{"compound": "KTlSeS", "space_group": "Ima2", "method": "DFT-LDA", "remark": "doubtful: it includes the strain energy of another functional's geometry", "E_mix (ref. KTlSe2 and KTlS2, both I4/mcm) [meV per atom]": 5.705}
{"compound": "In3Ni2Sr", "space_group": "P6/mmm", "method": "PET-OMat-S (machine-learned potential)", "E_f [eV/atom]": -0.21}
{"compound": "LaPd2Y", "space_group": "P4/mmm", "method": "HSE", "remark": "doubtful: it includes the strain energy of another functional's geometry", "E_f [eV/atom]": -0.94}
{"compound": "NiSi2Zr2", "space_group": "P4/mbm", "method": "PET-OMat-S (machine-learned potential)", "cell volume per atom [Å³/atom]": 16.2}
{"compound": "AlAsGaN", "space_group": "Cc", "method": "PBEsol on HSE06 bands with spin–orbit coupling", "spherically averaged electron mobility μn (300 K) [cm² V⁻¹ s⁻¹]": 1465, "hole mobility μh at 300 K (averaged over directions) [cm² V⁻¹ s⁻¹]": 13.90}
{"compound": "infinite-layer SrCuO2", "space_group": "P4/mmm", "system": "+6.75% shear strain between [110] and [001]", "method": "SOGGA", "remark": "without LO-TO splitting", "highest phonon wavenumber at q = 0 (without LO–TO splitting) [cm⁻¹]": 523, "lab value": "unstrained SrCuO2 (Cmcm): highest zone-centre phonon = 580 cm⁻¹ (single crystal, polarized far-infrared reflectivity fit)"}
{"compound": "As4CdGaInSn", "space_group": "I-4", "method": "GGA-PBEsol", "S-wave velocity of the polycrystalline material [km/s]": 2.244, "Debye temperature from elastic constants [K]": 249.8}
{"compound": "antiperovskite CuMn3N", "space_group": "Pm-3m", "method": "HSE", "remark": "not the ground state", "lowest optical phonon frequency at Γ (imaginary shown as negative) [cm⁻¹]": 139.4}
{"compound": "Y2Ir2Ag", "space_group": "Immm", "method": "HSE", "E_f [eV/atom]": -0.71}
{"compound": "Ag2La3LiO6", "space_group": "C2/m", "method": "optB88-vdW", "computed energy gap [eV]": 3.10}
{"compound": "PZr2", "space_group": "P4/nmm", "method": "MACE-MPA-0 (machine-learned potential)", "ω_max(Γ) of the simulation cell [cm⁻¹]": 320.2}
{"compound": "O3SrTi", "space_group": "R-3", "method": "r²SCAN", "remark": "without LO-TO splitting", "highest phonon wavenumber at q = 0 (without LO–TO splitting) [cm⁻¹]": 702, "lab value": "O3SrTi (cubic perovskite, Pm-3m): highest zone-centre phonon = 546 cm⁻¹ (earlier experimental reports)"}
{"compound": "CsTlCuAgBr3Cl", "space_group": "P1", "method": "r²SCAN", "E_f [eV/atom]": -1.06}
{"compound": "yavapaiite-type BaHfO8P2", "method": "r2SCAN+D3(BJ)", "remark": "doubtful: it includes the strain energy of another functional's geometry", "E_f [eV/atom]": -3.13}
{"compound": "Pd7V", "space_group": "I4/mmm", "method": "MEAM (force field)", "isotropic shear modulus μ (Hill approximation) [GPa]": 57.09, "aggregate Young's modulus Y (VRH) [GPa]": 156.9, "elastic stiffness c11 [GPa]": 251.8, "elastic stiffness c12 [GPa]": 184.4, "elastic stiffness c13 [GPa]": 186.4, "elastic stiffness c33 [GPa]": 258.3}
{"compound": "Ag2Au4CdZn", "space_group": "I4/mmm", "system": "+3% uniaxial strain along [110], other dimensions held", "method": "GGA-PBEsol", "lowest optical phonon frequency at Γ (imaginary shown as negative) [cm⁻¹]": 49.66}